GGA-PBEsol run on Hf3Ga2 in P4/mbm, No. 127, (001)-plane biaxial strain: +3% (remark: doubtful) finished: E_strain = 6.319 meV per atom
r²SCAN run on Pt4Ni3PdAu4Ga4 in I4mm, No. 107 finished: a-axis length = 5.769 Å, unit cell dimension c = 13.95 Å, density ρ = 15.23 g/cm³, mean NN distance = 2.566 Å
r²SCAN run on Mn14CrCo in P4/mmm, No. 123, under an applied pressure of 12 GPa finished: atomic volume = 10.1 Å3/atom
HSE run on La3Ga in P4/mmm, No. 123 (remark: doubtful: it relaxed to a cell whose proportions differ from the given one's by over 8%) finished: formation energy from the elements = -0.29 eV per atom
r²SCAN run on ordered MgMnS1.5Te0.5 in R3m, No. 160 finished: calculated Eg = 1.13 eV
RS-DDH run on C12H11Cl3CoN6 in P-1, at 0.5 GPa finished: magnetic moment = 0.09 μB per atom
SevenNet-l3i5 (machine-learned potential) run on c-In2O3, (111)-plane biaxial strain: +1.5% finished: atomic volume = 13.9 Å3/atom [experimental value: unstrained In2O3 (Ia-3): volume 12.94 Å³/atom (diffraction)]
mTASK run on wurtzite MnSe (remark: not the ground state) finished: electron effective mass = 0.16 mₑ
r²SCAN run on KGaTe2 in Cccm, No. 66 (remark: doubtful) finished: harmonic mean of the directional hole effective masses = 0.923 mₑ
rev-vdW-DF2 run on Cu2CrSe4 in C2 finished: density of electronic states g(E) within roughly 0.4 eV on either side of the Fermi level = 0.458 states/eV per atom, spin polarization ratio near the Fermi energy = 12.69 %, maximum local spin moment = 0.199 μ_B, total-energy difference E − E(ordered I-42m) = 62.38 meV per atom
HSEsol run on CuAgGeS3 in Cm, -2.25% biaxial strain in the (001) plane, other dimensions held finished: calculated lowest direct band-gap energy E_dir = 0.745 eV
SevenNet-l3i5 (machine-learned potential) run on NaRuBi2O6 in R3, No. 146 finished: bulk modulus B0 = 62 GPa